rhombohedral sodium lead telluride (Na2Pb2Te3) (R-3m) by r²SCAN+rVV10 -> mean atomic volume 32.8 Å³/atom
orthorhombic ordered Zn6Ga0.5Al1.5Sb4Te5 (P2_12_12) by r²SCAN+rVV10 -> ΔE_f -0.35 eV atom⁻¹
orthorhombic rhenium ruthenium phosphide (ReRuP) (Pnma) by r2SCAN -> ΔE_f -0.34 eV atom⁻¹
rhombohedral TaSi2P4 (R3m) by r²SCAN+rVV10 -> mean atomic volume 19.3 Å³/atom
trigonal CdGe4Te4Se (P3m1) by r²SCANh -> magnetization M 0.00 μB per atom
triclinic CuCdSi3Sb5 (P1), temperature: 300 by Boltzmann equation in PET-MAD, on a structure that the potential relaxed and DFT didn't -> MLIP-BTE fraction of phonon thermal conductivity arising from intermode tunneling at 300 K 0.54 %, 4ph share of the total scattering rate of heat-carrying phonons at 300 K (phonon BTE with an ML potential) 10.7 %, phonon mean free path at 50% cumulative lattice thermal conductivity at 300 K (BTE, machine-learning potential) 259.8 nm, lattice contribution to the a-axis thermal conductivity at 300 K (MLFF + BTE) 9.62 W/m-K, κ_L along b at 300 K (BTE, MLIP) 9.03 W/m-K, c-axis lattice thermal conductivity at 300 K from the Boltzmann transport equation with a machine-learned potential 9.04 W/m-K
monoclinic BiGeO4 (120) (P2/c) by r²SCAN+rVV10 -> electron work function 6.12 eV
K2TaSbO6 (P4/mmm) by HSE06 -> ΔE_f -2.13 eV atom⁻¹
cubic barium molybdenum oxide (BaMo2O6) (Fm-3m) by r²SCAN+rVV10 -> mean atomic volume 13.3 Å³/atom
monoclinic calcium tungsten nitride (CaWN2) (P2_1/m) by r2SCAN -> ΔE_f -0.93 eV atom⁻¹
LaSn3 (R-3m), (10-14) surface by LDA -> surface energy 0.73 J/m²
tetragonal CrIrTeO6 (P4_2nm) by HSE06 -> ΔE_f -1.27 eV atom⁻¹
BN (P63/mmc) by r²SCAN+rVV10 -> mean atomic volume 9.5 Å³/atom [experiment: volume 9.04 Å³/atom (diffraction)]
tetragonal lithium titanium niobium oxide (LiTiNbO5) (I4/m) by r²SCAN, of the electrons alone, at long wavelengths -> refractive index (RI) 2.181, optical birefringence 0.101
orthorhombic lithium manganese fluoride (Li2MnF4) (Pmmn) by r²SCAN+U -> mean atomic volume 12.2 Å³/atom
Sr4SnBi4 (P-43n), temperature: 300 by r²SCAN+rVV10 -> lattice thermal conductivity along [001] at 300 K obtained by solving the BTE with r2SCAN force constants 0.57 W/m-K
orthorhombic Pt2SiS6 (Pnnm) by r²SCAN+rVV10 -> ΔE_f -0.29 eV atom⁻¹
Pd2HfS6 (P-3m1) by r²SCAN+rVV10 -> density ρ 5.26 g/cm^3, formation energy ΔE_cp relative to the most competing phases 88 meV per atom, atomisation energy per atom 4.53 eV atom⁻¹
monoclinic Tm2O2(O2) (C2/m), temperature: 300 by HSE06 -> lattice thermal conductivity along the c axis at 300 K (BTE, HSE06) 16.29 W/m-K
rhombohedral sodium copper sulfide (NaCu3S2) (R-3m) by r²SCAN+rVV10 -> shear modulus 15 GPa, modulus of elasticity in tension 37 GPa
cubic rhodium germanide (RhGe2) (Fm-3m) by r2SCAN -> current spin polarization (I_maj − I_min)/(I_maj + I_min) 0.00 %, lowest intraband plasma frequency over all polarization directions 6.33 eV, free-carrier plasma frequency along the direction where it is highest 6.33 eV, ρ × λ 10.6 10⁻¹⁶ Ω m², resistivity times electron mean free path along the axis where the product is smallest 10.6 10⁻¹⁶ Ω m², product of bulk resistivity and mean free path along the least favourable axis 10.6 10⁻¹⁶ Ω m²
Ba2CuWO6 (I4/mmm) by r²SCAN+U -> ΔE_f -2.50 eV atom⁻¹
moncheite (platinum ditelluride) by rev-vdW-DF2 -> ΔE_f -0.38 eV atom⁻¹ [experiment: formation enthalpy -14 kcal/mol, or -0.202 eV/atom (298 K)]
rhombohedral SrThAsP (R3m) by DD-RSH-CAM with spin-orbit coupling -> calculated DD-RSH-CAM minimum direct gap minus fundamental gap 0.37 eV
Sc2WB6 (P6/mmm), (21-31) surface by r2SCAN -> electron work function 3.78 eV
trigonal barium magnesium phosphide (BaMg2P2) (P-3m1), temperature: 300, grain: 50 by Boltzmann equation in PET-MAD, on a structure that the potential relaxed and DFT didn't -> average lattice thermal conductivity at 300 K for a grain size of 50 nm (BTE, machine-learning potential) 3.14 W/m-K
rhombohedral thallium thulium sulfide (TlTmS2) (R-3m) by a model fitted to full electron-phonon transport (PBEsol, on bands fitted to HSE06's) -> maximum p-type power factor (direction-averaged, from a model fitted to full matrix elements) 2.9 μW/(cm K²)
tetragonal ScNb3Tc2Ru2H (P4/mmm) by r2SCAN (remark: the magnetic order is undecided) -> magnetization M 0.00 μB per atom
hexagonal LiNbTeSe (P6_3mc) by r2SCAN -> compression modulus 59 GPa
SrCN2 (C2/m) by G0W0 from r²SCAN -> calculated smallest vertical QP gap minus fundamental QP gap (G₀W₀ without e–h interaction) 0.64 eV
tetragonal intermetallic Zr2Co (I4/mcm) by r2SCAN -> mean atomic volume 18.6 Å³/atom [experiment: volume 18.62 Å³/atom (diffraction)]
orthorhombic cesium rubidium indium antimonide (CsRbInSb2) (Cmcm) by r²SCAN+rVV10 -> shear modulus 10 GPa, modulus of elasticity in tension 24 GPa